Calculated properties

| crystal | symmetry | method | atomic volume [Å³/atom] | observed |
|---|---|---|---|---|
| LaMnN3 | C2/m | r2SCAN meta-GGA | 14.2 | - |
| La3TlO | Pm-3m | r2SCAN meta-GGA | 26.2 | - |
| AgInS2 | Pna21 | HSE06 hybrid DFT | 24.8 | volume 24.22 Å³/atom (diffraction) |
| WAlSi | P3212 | r2SCAN meta-GGA | 14.2 | - |